Calculated properties

According to PBEsol, Hg2STe (P-4m2) (-1% biaxial strain in the (001) plane) has an energy relative to the unstrained cell of 0.786 meV/atom and a mean in-plane stress, positive in tension of -0.426 GPa.
According to PBEsol, Sr2PbTiO6 (P4/mmm) has a mean electron mass of 0.21 electron masses.
According to PBEsol, Au5In (Pmm2) has an energy of formation of -0.03 eV per atom.
At the PBE level, Zn2WGeO6 (R3) shows an energy of formation of -1.58 eV per atom.
According to PBE+D3(BJ), NbWSe2Te2 (P3m1) has an energy of formation of -0.46 eV per atom.
According to HSE06, a free-standing 2D crystal of MoSTe (remark: doubtful) has an ionization potential of 4.79 eV.
According to PET-OMAD-S (machine-learned potential), In4AlBP6 (P3m1) has a bulk modulus of 73 GPa.
According to PBE, ScAlO3 (R3c) (+3.6% uniaxial strain along [11-20]) has a volume of 10.2 Å³ per atom. When unstrained ScAlO3 (Pnma) is measured, the volume is 9.30 Å³/atom (293 K, diffraction).